First-principles data

wurtzite GaP in P63mc, +1.5% biaxial strain in the (11-20) plane by PET-MAD-S 1.6 (machine-learned potential) => volume 20.7 Å³/atom [experiment: unstrained GaP (F-43m): volume = 20.24 Å³/atom (diffraction)]
LiCuIn2Se4 in I-4 by PET-OMat-S (machine-learned potential) => volume 26.1 Å³/atom
orthorhombic copper nickel oxide (Cu2NiO4) in Imma, no. 74, under biaxial strain of -1% in the (001) plane by MACE-MPA-0 (machine-learned potential) (remark: doubtful: it relaxed to a cell whose proportions differ from the given one's by over 8%) => volume 10.1 Å³/atom
tetragonal lead strontium tantalum oxide (PbSrTa2O6) in P4/mmm, no. 123, under biaxial strain of +1.5% in the (110) plane by PBEsol => volume 13.2 Å³/atom